Simulation summary

## PbHg2Te3 (P-3m1)
SevenNet-l3i5 (machine-learned potential) results
volume per atom: 31.1 Å^3/atom

## Li8Ga (I4/mmm)
DFT (r2SCAN) results
volume per atom: 18.7 Å^3/atom

## Sr2GeO2S2 (C2/m)
PBEsol+D3 results
volume per atom: 18.0 Å^3/atom

## V2CrMn (Fm-3m)
rev-vdW-DF2 results
volume per atom: 11.8 Å^3/atom

## CSi7 (I-42m)
DFT (LDA) results
volume per atom: 16.9 Å^3/atom

## Ti2CdI4 (C2/m), +1.6% biaxial strain in the (001) plane
DFT (r2SCAN) results
volume per atom: 36.5 Å^3/atom

## LuI3 (lutetium triiodide) (P63/m)
rev-vdW-DF2 results
volume per atom: 41.4 Å^3/atom

## Au2InSn (Pm), Pm order with 0% unlike pairs
DFT (r2SCAN) results
volume per atom: 23.1 Å^3/atom

## FePtNi2 (P4/mmm)
EAM (force field) results
volume per atom: 11.6 Å^3/atom

## Ni2Ag2In5Bi (P3m1), -1.5% biaxial strain in the (0001) plane
DFT (r2SCAN) results
volume per atom: 20.9 Å^3/atom

## NiPtGe4 (P21212)
DFT (r2SCAN) results
volume per atom: 16.6 Å^3/atom

## Zr2CuAs2 (P63/mmc)
MS-PBEl results
volume per atom: 17.8 Å^3/atom

## Na4Y2ScInS8 (C2/m)
DFT (PBEsol) results
volume per atom: 21.2 Å^3/atom

## Sn7Si2C3 (Cm)
DFT (PBEsol) results
volume per atom: 22.0 Å^3/atom

## YBiO4 (I41/amd), -2.4% biaxial strain in the (001) plane
DFT (r2SCAN) results
volume per atom: 15.1 Å^3/atom

## ScTe (scandium monotelluride) (P63/mmc)
LAK results
volume per atom: 26.4 Å^3/atom
measured: volume = 24.71 Å³/atom (293 K, diffraction)